formula & space group & system & measured & theory & atomic volume [Å3/atom] \\
\hline
Mg$_{2}$Hg$_{3}$S$_{4}$Se & #160 & - & - & optB86b-vdW & 25.5 \\
ZrSe$_{2}$ & #225 & - & - & DFT-LDA & 22.4 \\
BaSr$_{2}$Ti$_{3}$O$_{9}$ & #164 & +2% biaxial strain parallel to (0001) & - & DFT (PBE) & 12.9 \\
Ti3V3Al2C4 & P3m1 & - & - & DFT (r2SCAN) & 11.7 \\
Zn$_{5}$SSe$_{3}$Te & #44 & +1.6% biaxial strain parallel to (001) & - & DFT (PBE) & 24.3 \\
CuInSe$_{2}$ & #141 & - & CuInSe2 (I-42d): volume = 24.29 Å³/atom (diffraction) & PET-OMAD-S (machine-learned potential) & 19.9 \\
Li$_{2}$Ga$_{2}$SSe$_{3}$ & #156 & - & - & PBE+D3(BJ) & 19.5 \\
rhombohedral Sb & - & - & volume = 29.96 Å³/atom (4 K, diffraction) & DFT (r2SCAN) & 31.5 \\
chalcopyrite ZnGeAs$_{2}$ & - & - & volume = 22.40 Å³/atom (diffraction) & DFT (PBEsol) & 22.4 \\
Rh & - & - & volume = 13.75 Å³/atom (diffraction) & DFT (PBE) & 14.1 \\
Hg$_{2}$Zn$_{3}$S$_{3}$Se$_{2}$ & #160 & - & - & PET-MAD-S 1.6 (machine-learned potential) & 23.3 \\
HfZrN2 & P4/nmm & +2% biaxial strain in the (001) plane & - & DFT (PBE) & 12.3 \\
Gd$_{2}$O$_{3}$ & #115 & - & Gd2O3 (Ia-3): volume = 15.70 Å³/atom (diffraction) & DFT (PBEsol) & 15.9 \\
AuAlPCl & #160 & - & - & vdW-DF-cx & 19.4 \\
MoP & #109 & - & MoP (P-6m2): volume = 14.35 Å³/atom (diffraction) & DFT (r2SCAN) & 14.5 \\
V$_{2}$GaN & #194 & -2% [0001] uniaxial strain & - & CHGNet 0.3.0 (machine-learned potential) & 11.8 \\
RuWO$_{5}$ & #107 & at 6 gigapascals & - & PET-OMat-S (machine-learned potential) & 16.5 \\
Ge$_{2}$SnSiO$_{8}$ & #71 & -1.6% biaxial strain parallel to (010) & - & rigid-ion Morse (force field) & 9.6 \\
AgBiPBr & #6 & at 1.5 gigapascals & - & DFT-LDA & 22.6 \\
CsRbGe$_{2}$Cl$_{6}$ & #6 & -1.6% [100] uniaxial strain & - & DFT (PBEsol) & 31.1 \\
α-CsCl & - & - & volume = 34.84 Å³/atom (diffraction) & SevenNet-0 (machine-learned potential) & 37.3 \\
MgPbSSe & #160 & - & - & DFT (PBE) & 23.9 \\
GaB$_{2}$P$_{3}$ & #119 & - & - & PET-OMAD-S (machine-learned potential) & 14.0 \\
AuZn$_{3}$ & #166 & - & AuZn3 (Pm-3n): volume = 15.43 Å³/atom (diffraction) & PET-OMat-S (machine-learned potential) & 16.0 \\